crystal; space group; case; theory; remark; maximum zone-center phonon frequency (no LO-TO splitting) [cm^-1]; experimental value
Eu-Bi compound Eu2Bi3; Immm, #71; -; DFT (r2SCAN); without LO-TO splitting; 108; -
molybdenum tin germanide (Mo2Sn3Ge); Fmm2, #42; -; DFT (r2SCAN); without LO-TO splitting; 237; -
W-Ru-Al compound WRu3Al2; P4/mmm, #123; +2% biaxial strain in the (100) plane, other dimensions held; hybrid DFT (HSE06); without LO-TO splitting; 367; -
AgIn2SbTe2; I-4m2, #119; -; DFT-PBEsol; without LO-TO splitting; 176; -
BaMg4Sn2Si; P4/mmm; on the lattice of BaMg4Ge2Si; PET-MAD-S 1.6 (machine-learned potential); without LO-TO splitting; 340; -
TiAs2S6; R3; +0.75% biaxial strain in the (0001) plane; r2SCAN+D3(BJ); without LO-TO splitting; 408; -
Ca-Cu-Zn-Al compound CaCuZnAl; R3m, #160; -; PET-MAD-S 1.6 (machine-learned potential); without LO-TO splitting; 329; -
AlCHf2; R3m, #160; -; MACE-MPA-0 (machine-learned potential); without LO-TO splitting; 456; -
Mn-Ga-In compound MnGa2In6; P-62m, #189; -; MACE-MPA-0 (machine-learned potential); "doubtful: it relaxed to a cell whose proportions differ from the given one's by over 8%; without LO-TO splitting"; 137; -
MgGeN2 (magnesium germanium nitride); P3m1, #156; -; PET-OMAD-S (machine-learned potential); without LO-TO splitting; 816; -
Mg-Ta-Cu compound MgTaCu2; Fm-3m, #225; -; DFT-PBEsol; without LO-TO splitting; 302; -
CoN (cobalt mononitride); F-43m, #216; -3% uniaxial strain along [110]; DFT (r2SCAN); without LO-TO splitting; 654; -
Co-Al compound CoAl4; I4/mmm, #139; -; DFT (r2SCAN); without LO-TO splitting; 348; -
Cd4STe4Zn; R3m, #160; -1.5% biaxial strain in the (11-20) plane; DFT-PBEsol; without LO-TO splitting; 274; -
altaite (lead(II) telluride); -; +1.2% uniaxial strain along [111]; DFT (r2SCAN); without LO-TO splitting; 21; unstrained PbTe (rocksalt, Fm-3m): highest zone-centre phonon = 31.46 cm⁻¹ (296 K, inelastic neutron scattering)
Al2B3P2Sb3; R3m, #160; -; hybrid DFT (HSE06); without LO-TO splitting; 695; -
Cd5S4SnTe2; P3m1, #156; -; PET-OMat-S (machine-learned potential); without LO-TO splitting; 266; -
Ba2SrAg; P4/mmm; -; DFT-PBEsol; without LO-TO splitting; 90; -
CoNiTe2O2; P4mm; -1.2% biaxial strain in the (001) plane; DFT (r2SCAN); "doubtful; without LO-TO splitting"; 574; -
Ta-Ni-Cu compound TaNiCu2; P4/mmm, #123; -; HISS; without LO-TO splitting; 256; -
Ag-Cu-In-Sn compound Ag2Cu2InSn; I4mm, #107; -; DFT (r2SCAN); without LO-TO splitting; 174; -
Zn-Ga-Al compound Zn2GaAl; C2/m, #12; at 16 GPa; MACE-MPA-0 (machine-learned potential); without LO-TO splitting; 343; -
Ag2MgS4Sb; I-42m, #121; -; DFT-PBEsol; without LO-TO splitting; 314; -
C2SiZr; P63mc, #186; -; vdW-DF2; without LO-TO splitting; 742; -
RhO2F6; P-1; -; rVV10; without LO-TO splitting; 1558; -
B3GaSb4; P3m1, #156; -; DFT-PBEsol; without LO-TO splitting; 584; -
Cd2Mg2SeTe3; P3m1, #156; -; DFT (r2SCAN); without LO-TO splitting; 274; -
TaAs (tantalum monoarsenide); I41md, #109; at 4 GPa; DFT-PBEsol; without LO-TO splitting; 268; TaAs (non-centrosymmetric body-centred tetragonal, I41md) at ambient pressure: highest zone-centre phonon = 260.9 cm⁻¹ (single crystal, 300 K, polarized Raman scattering)
Hg2Mg2S3Se; P3m1, #156; -; DFT (r2SCAN); without LO-TO splitting; 359; -
BaBrHO; P63mc, #186; -; DFT (r2SCAN); without LO-TO splitting; 3749; -
Y2Pt3PdGa2; P3m1; -; DFT-PBEsol; without LO-TO splitting; 197; -
MgSc2HfO6; R-3; -; MACE-MPA-0 (machine-learned potential); without LO-TO splitting; 629; -